Computed values

## Fr2CuCl5 (P4/mmm), +1.5% biaxial strain in the (001) plane
DFT-r2SCAN results
volume: 35.1 Å³ per atom

## Ag₃CuS₂ (I4₁/a, tetragonal)
PET-MAD-S 1.6 (machine-learned potential) results
volume: 19.2 Å³ per atom
experiment: Ag3CuS2 (I41/amd): volume = 18.41 Å³/atom (diffraction)

## PtPdGe2 (Pmn21), +0.75% biaxial strain in the (001) plane
DFT-PBEsol results
volume: 16.1 Å³ per atom

## Na₂CdGeO₄ (I4̄, tetragonal)
MACE-MPA-0 (machine-learned potential) results
volume: 15.2 Å³ per atom

## Hf2VAl (P4/mmm)
DFT-r2SCAN results
volume: 18.5 Å³ per atom

## C₆H₁₀N₂O₄ (Ibam, orthorhombic), at a pressure of 8 GPa
rVV10 results
volume: 6.7 Å³ per atom
experiment: C6H10N2O4 (Ibam) at ambient pressure: volume = 8.17 Å³/atom (293 K, diffraction)

## GaAlNAs (Pmm2)
DFT-r2SCAN results
volume: 16.1 Å³ per atom

## orthorhombic lanthanum tantalate
DFT-HSE06 results
volume: 13.7 Å³ per atom
experiment: volume = 13.72 Å³/atom (diffraction)

## D022 tantalum trialuminide (I4/mmm, tetragonal)
DFT-r2SCAN results
volume: 15.6 Å³ per atom
experiment: volume = 15.75 Å³/atom (293 K, diffraction)

## ScSiGe (Cmcm, orthorhombic)
DFT-r2SCAN results
volume: 17.6 Å³ per atom

## scandium(III) telluride (Sc₂Te₃) (Fddd, orthorhombic), at a pressure of 2 GPa
vdW-DF3-opt2 results
volume: 27.8 Å³ per atom
experiment: Sc2Te3 (Fddd) at ambient pressure: volume = 29.41 Å³/atom (298 K, diffraction)

## ZrTiSe3Te (Cm), -1% biaxial strain in the (100) plane
rev-vdW-DF2 results
volume: 24.3 Å³ per atom

## SnGeSeTe (Pm), +3% biaxial strain in the (001) plane
DFT (LDA) results
volume: 27.3 Å³ per atom

## Ta₂GaC MAX phase, uniaxial [11̄00] strain of +0.75%
MACE-MPA-0 (machine-learned potential) results
volume: 14.5 Å³ per atom

## CdHgSeTe (Pmm2, orthorhombic), (010)-plane biaxial strain: +2%
PET-MAD-S 1.6+D3(BJ) (machine-learned potential) results
volume: 32.4 Å³ per atom

## NaCl-type mercury oxide, at a pressure of 16 GPa
DFT-r2SCAN results
volume: 13.2 Å³ per atom
experiment: HgO (Imm2) at ambient pressure: volume = 16.13 Å³/atom (diffraction)

## TiIr₂ (Pnma, orthorhombic)
DFT-r2SCAN results
volume: 14.5 Å³ per atom

## RhAl₃ (P6₃/mmc, hexagonal)
rSCAN results
volume: 15.1 Å³ per atom

## BI3 (P63/m), at 8 GPa
r2SCAN+D3(BJ) results
volume: 27.3 Å³ per atom

## Cs₃NbO₄ (I4̄2m, tetragonal)
SevenNet-l3i5 (machine-learned potential) results
volume: 28.3 Å³ per atom

## niobium diphosphide (NbP₂) (P6/mmm, hexagonal)
MS2 results
volume: 14.7 Å³ per atom

## CaGa₂Se₂Te₂ (Cccm, orthorhombic), (001)-plane biaxial strain: +2.4%
DFT-HSE06 results
volume: 29.9 Å³ per atom

## CuIn₃P₂Te₂ (P4̄m2, tetragonal)
DFT-HSE06 results
volume: 28.0 Å³ per atom

## B₂Sb₃N₄P (I4̄m2, tetragonal)
rMS-RPBEl results
volume: 13.9 Å³ per atom

## PtAuAg₂ (R3̄m, rhombohedral), uniaxial [0001] strain of -2.4%
DFT-PBEsol results
volume: 16.0 Å³ per atom

## Pb₂Mg₂SSe₃ (P3m1, trigonal)
DFT-r2SCAN results
volume: 30.8 Å³ per atom

## TiAl₅TaRe₂ (Cm, monoclinic)
DFT-r2SCAN results
volume: 15.2 Å³ per atom

## Hg4SiGe3 (Pmm2)
PET-MAD-S 1.6 (machine-learned potential) results
volume: 26.8 Å³ per atom

## Sr2Cu3O5 (Cmmm), +1% biaxial strain in the (010) plane
DFT-HSE06 results
volume: 13.4 Å³ per atom

## C4H8I4Sn (P-421c)
HSE06+D3(BJ) results
volume: 18.0 Å³ per atom
experiment: volume = 19.25 Å³/atom (298 K, diffraction)

## A15 V3Ga (Pm-3n)
DFT-PBEsol results
volume: 13.3 Å³ per atom

## Hf₃Zr₃PdSb₂ (P6̄2m, hexagonal), (0001)-plane biaxial strain: +4.5%
OFR2 results
volume: 22.2 Å³ per atom